crystal; symmetry; system; theory; remark; result; lab value
ordered InP0.5As0.5; Pmc2_1, orthorhombic; (0 1 0) surface plane, thickness t = 21.9 Å; HSE06; -; theoretical E_gap 1.2 eV; -
NiSn6Bi; C2/m, monoclinic; (1 1 0) surface plane, thickness t = 17.1 Å; PBEsol; -; γ_surf 0.6 J/m²; -
HfIr3B4; P6_3/m, hexagonal; neutral Ir-on-Hf antisite (IrHf), supercell size: 32 atoms; PBEsol; -; density of states within about 0.4 eV of the Fermi energy 0.263 states/eV per atom; -
SrPd2GaSi; P4/nmm, tetragonal; (1 0 0) surface plane, thickness t = 4.3 Å; HSE03; -; theoretical E_gap 0.0 eV; -
CoPt; I4_1/amd, tetragonal; -; r²SCAN; -; "density of states within about 0.2 eV of the Fermi energy 0.720 states/eV per atom; average band velocity magnitude at EF 4.207 10⁵ m/s; spin polarization near the Fermi level -56.96 %; maximum atom-resolved spin moment 2.064 μB"; CoPt (CuAuI type, P4/mmm): ordered moment 1.6 μB (for Co, ordered)
Al5PAsSb3; Imm2; -; vdW-DF2; -; CBM effective mass 0.31 m_0; -
La3Cu4P4; Immm, orthorhombic; neutral P vacancy (VP) (5-fold site), 33-atom supercell, referenced to the pure elements; HSE06; doubtful: it includes the strain energy of another functional's geometry; ΔEf 3.2 eV; -
K2ZrF6; C2/c, monoclinic; -; r²SCAN; -; mean atomic volume 14 Å³/atom; volume 14.49 Å³/atom (295 K, diffraction)